Simulation summary

| crystal | space group | system | method | remark | result | lab value |
|---|---|---|---|---|---|---|
| hexagonal close-packed aluminium | - | - | LDA | - | average volume per atom 16.0 Å³/atom | Al (Fm-3m): volume = 16.60 Å³/atom (diffraction) |
| chromium(III) tantalate | I4<sub>1</sub>md, #109 | - | r²SCAN | - | maximum site-projected spin moment 2.838 μ_B | - |
| PtS2 | P-3m1 | - | GFN1-xTB (tight binding) | - | lowest Γ-point phonon frequency excluding acoustic modes (imaginary reported as negative) -233.9 cm-1 | - |
| NiAg7 | Cmmm | - | PET-OMat-S (machine-learned potential) | - | average volume per atom 16.9 Å³/atom | - |
| Cd3SeTe2 | P3m1 | - | LDA | - | lowest Γ-point phonon frequency excluding acoustic modes (imaginary reported as negative) 26.61 cm-1 | - |
| LaNi<sub>2</sub>GaSi | I4mm, #107 | - | r²SCAN | - | average volume per atom 17.0 Å³/atom | - |
| Ti<sub>8</sub>Al<sub>4</sub>CN<sub>3</sub> | P-3m1, #164 | +1.5% isotropic strain within the (10-10) plane | PBE | - | lattice constant c 27.71 angstrom; mass per unit volume 4.120 g/cm3; average nearest-neighbor distance ⟨d<sub>NN</sub>⟩ 2.283 angstrom; shortest N–X distance (X in the first shell) 2.081 angstrom; maximum first-shell N–neighbour separation r<sub>max</sub> 2.109 angstrom; out-of-plane strain normal to (10-10) -0.689 % | - |
| Cu<sub>2</sub>GaInO<sub>4</sub> | P-3m1, #164 | - | SevenNet-0 (machine-learned potential) | - | formation enthalpy -1.22 eV per atom | - |
| MnP-type iron monoarsenide | - | - | PBE+D2 | - | maximum site-projected spin moment 0.986 μ_B | ordered moment = 0.5 μB (MnP type, for Fe, double-helical spin order) |
| TaNbN<sub>2</sub> | P-6m2, #187 | - | PET-OMAD-S (machine-learned potential) | - | lowest Γ-point phonon frequency excluding acoustic modes (imaginary reported as negative) 162.4 cm-1 | - |
| aluminum orthoniobate | P2<sub>1</sub>, #4 | - | r²SCAN | doubtful: it includes the strain energy of another functional's geometry | formation enthalpy -3.05 eV per atom | - |
| CrZrCN | P4/mmm, #123 | with the lattice vectors of VZrCN | WC | - | density of states within about 0.2 eV of the Fermi energy 0.543 states/eV per atom; mean Fermi speed 3.367 10⁵ m/s; degree of spin polarisation around E<sub>F</sub> 55.44 %; maximum site-projected spin moment 2.281 μ_B | - |
| MnFe2Co2Ni7 | P-4m2 | - | MEAM (force field) | - | c<sub>44</sub> 103.8 GPa; Hill-averaged Poisson ratio 0.303; polycrystalline longitudinal sound velocity 5.945 km s⁻¹; polycrystalline shear wave velocity 3.162 km s⁻¹; elastic Debye temperature θ<sub>D</sub> 469.3 K | - |
| Ca2PbHf3O9 | P4/mmm | on the lattice of Sr2PbHf3O9 | PBE | - | average nearest-neighbor distance ⟨d<sub>NN</sub>⟩ 2.231 angstrom; ⟨d<sub>NN</sub>⟩ (Ca site, 12-fold coordination) 2.908 angstrom | - |
| Ti<sub>2</sub>NbW<sub>3</sub>Al<sub>10</sub> | P4mm, #99 | - | PET-OMAD-S (machine-learned potential) | - | Hill-averaged shear modulus G<sub>H</sub> 55.84 GPa; isotropic Young's modulus in the Voigt–Reuss–Hill (VRH) scheme 147.7 GPa; c<sub>11</sub> 175.1 GPa; c<sub>12</sub> 157.6 GPa; c<sub>13</sub> 89.60 GPa; c<sub>33</sub> 224.4 GPa | - |
| AlB6N7 | Fmm2 | - | GFN1-xTB (tight binding) | - | theoretical minimum direct energy gap 3.519 eV | - |